Computed values

With r²SCAN+rVV10, we obtain for the (103) surface of CuHgTe2 [I-42d] a work function of 5.17 eV.
Calculations on half-Heusler LiInSn with HSE06 yield a theoretical band gap of 0.00 eV.
Calculations on tetragonal Ag9 Al2 K1 [No. 141] with r²SCAN yield a volume of 19.3 Å³/atom.
Calculations on tetragonal As1 In2 P1 [No. 115] with r²SCAN yield a magnetic moment of 0.00 μB/atom.
Calculations on rhombohedral B2 Ga1 O6 Sc1 [No. 148] with r²SCAN yield a formation energy of -2.81 eV/atom.
Calculations on trigonal Al3 Mn4 Ti2 [No. 164] with r²SCAN yield a formation energy of -0.31 eV/atom.
Calculations on tetragonal Cd1 Ge1 In2 N4 [No. 121] with r²SCAN+rVV10 yield a density of 6.88 g/cm³, an energy above competing phases of 12 meV/atom and a cohesive energy of 3.88 eV/atom.
With r²SCAN, we obtain for tetragonal Ca1 Ga2 N4 Sn1(102) surface [No. 121] a surface energy of 1.37 J/m2.
Calculations on orthorhombic Ba1 F5 Ga1 [No. 19] with an optimally tuned hybrid with spin-orbit coupling yield a theoretical band gap of 11.49 eV.
With PBEsol, we obtain for hexagonal C2 Th3 Tl1(0001) surface [No. 194] a surface energy of 0.88 J/m2.
With r²SCAN, we obtain for tetragonal Cd2 Mn1 Te3 [No. 119] a density of 5.41 g/cm³, an energy above competing phases of 1 meV/atom and a cohesive energy of 2.60 eV/atom.
Calculations on gamma-Ti3O5(112) surface with r²SCAN yield a surface energy of 1.26 J/m2.
Calculations on orthorhombic As1 Co2 [No. 38] with r²SCAN yield a volume of 12.1 Å³/atom. In the lab, As1 Co2 (P-62m) shows a volume of 12.40 Å³/atom (diffraction).
Calculations on tetragonal Cr2 O6 V1 [No. 136] with r²SCAN yield a bulk modulus of 243 GPa.
With r²SCAN, we obtain for brannerite-type MgV2O6 a shear modulus of 39 GPa and a Young's modulus of 96 GPa.
Calculations on monoclinic Na1 O3 Pb1 Rb1(21-1) surface [No. 11] with r²SCAN+rVV10 yield a surface energy of 0.51 J/m2.